Computed values

Task: estimate the DFT-PBEsol result for L10 NiFe in P4/mmm (+1% biaxial strain in the (001) plane).
Answer: magnetization M 1.62 μ_B/atom
In the lab, unstrained Fe0.5Ni0.5 (alloy, Fm-3m) shows a saturation moment per atom of 1.69 μB (experimental value quoted from Swartzendruber et al.).

Task: estimate the DFT-PBE result for MnFeSe2 in P-3m1 (-1.6% uniaxial strain along [0001]).
Answer: magnetization M 1.25 μ_B/atom

Task: estimate the PBE+rVV10L result for a sheet of VSe2 (remark: doubtful).
Answer: magnetization M 0.24 μ_B/atom

Q: What does DFT (r2SCAN) give for Bi2RuFeO6 in C2/m (1.5 GPa)?
A: The magnetization M is 0.60 μ_B/atom.